First-principles data

compound; space group; case; method; remark; result; measured
monoclinic Na₂ScSbS₄; P2/m; -; PBEsol; -; bulk elastic modulus 51 GPa; -
Cd2Zn4S5Te; P3; -; PET-OMAD-S (machine-learned potential); -; bulk elastic modulus 65 GPa; -
cubic MgHf₃N; Pm3̄m; -; HSE06; doubtful: it includes the strain energy of another functional's geometry; formation enthalpy -0.69 eV per atom; -
tetragonal Ba₂MgF₆; I4/mmm; -; TASK; -; m_e* 0.71 m0; -
tetragonal Nb₃B₂; P4/mbm; +2% uniaxial strain along [110]; r2SCAN; -; "density of states within about 0.2 eV of the Fermi energy 0.254 states/eV per atom; energy relative to the unstrained structure 6.035 meV/atom; uniaxial tensile stress (negative in compression) 7.700 GPa"; -
tetragonal Sr₂Cd₃ZnGa₄; P4̄m2; -; PET-OMat-S (machine-learned potential); -; formation enthalpy -0.29 eV per atom; -
orthorhombic SnAsSe; Pnna; -; r2SCAN+rVV10; -; formation enthalpy -0.24 eV per atom; -
B20 RuGe; P2₁3; -; PBEsol+DMFT; -; "largest long-lived d-shell local moment in the paramagnetic state 0.078 Bohr magnetons; max. instantaneous d moment 1.468 Bohr magnetons"; -
MoAlF6; Fm-3m; -; r2SCAN; -; "unit-cell parameter a 7.697 Å; crystal density 3.452 g/cm^3; mean nearest-neighbor separation 1.830 Å"; -
trigonal HfPtS₃Te; P3m1; -; HSE06; -; calculated energy gap 0.75 eV; -
monoclinic HNiOCl; Cm; spins parallel; BLYP; -; largest local spin magnetic moment μ_spin 1.537 Bohr magnetons; -
trigonal Sn₃Ge₂Si₇; P3m1; -; r2SCAN; -; m_e* 0.10 m0; -
cubic CsSbN₂; Fd3̄m; -; PBEsol; -; cell volume per atom 22.1 A^3/atom; -
hexagonal Co₇Ir; P6̄m2; -; MACE-MPA-0 (machine-learned potential); -; bulk elastic modulus 214 GPa; -
tetragonal Ca₂NiO₃Br; P4/nmm; -; r2SCAN+D3(BJ); -; magnetization M 0.14 Bohr magnetons per atom; -
cubic trifluoroarsine; Fm3̄m; -; GW (G0W0@PBE); -; calculated energy gap 3.19 eV; -
tetragonal NbIr; P4/mmm; -; PBEsol; -; cell volume per atom 15.5 A^3/atom; volume 15.67 Å³/atom (diffraction)
trigonal Ba₃FeSn₂O₉; P3̄m1; -; PBEsol; -; calculated energy gap 0.00 eV; -
tetragonal CoNi₅In₂; I4/mmm; -; HISS; doubtful: the cell isn't fully relaxed; cell volume per atom 14.3 A^3/atom; -
C22F14; C2/m; -; rVV10; -; formation enthalpy -0.63 eV per atom; -
monoclinic HfSn₂S₅Se; Cm; at 1.5 GPa; LDA; -; harmonic average of the effective mass of holes over crystal directions 0.534 m0; -
monoclinic Na₂ScCrO₄; P2/m; -; HSE12s; -; calculated energy gap 5.25 eV; -
tetragonal AgNaIn₂Te₄; I4̄2m; -; r2SCAN; -; "crystal density 5.032 g/cm^3; mean nearest-neighbor separation 2.840 Å; unit-cell parameter a 6.425 Å; lattice parameter c 13.92 Å; mean bond length between the Na site and its 4 nearest neighbours 2.984 Å"; -
monoclinic AuSi₄P₂; C2/m; -; PBEsol; -; calculated energy gap 0.00 eV; -
cubic CsLi₃Ta₄S₁₂; Im3̄; -; r2SCAN; -; "crystal density 5.256 g/cm^3; mean nearest-neighbor separation 2.500 Å; unit-cell parameter a 9.274 Å; mean bond length between the S site and its 3 nearest neighbours 2.464 Å"; -
tetragonal Rh₂AgCu₃; P4/mmm; -; PBEsol; -; bulk elastic modulus 185 GPa; -
trigonal Cd₃SSe₂; P3m1; -; HSE12; -; calculated smallest valence-to-conduction band gap at the same k-point 1.846 eV; -
Sr2WTiO6; C2/m; -; HSE06; -; cell volume per atom 12.2 A^3/atom; -
NaCl-type mercury(II) selenide; -; at 6 GPa; rSCAN; -; "density of states within about 0.2 eV of the Fermi energy 0.442 states/eV per atom; average Fermi velocity 6.534 10⁵ m/s"; -
tetragonal WPtCu; I4mm; -; OFR2; -; formation enthalpy 0.07 eV per atom; -
monoclinic Ga₅AlP₂Sb₄; C2; -2.4% biaxial strain in the (001) plane; r2SCAN; -; m_e* 0.12 m0; -
rhombohedral CH₆BF₄N₃; R3m; at 2 GPa; GLLB-SC; -; m_e* 2.69 m0; -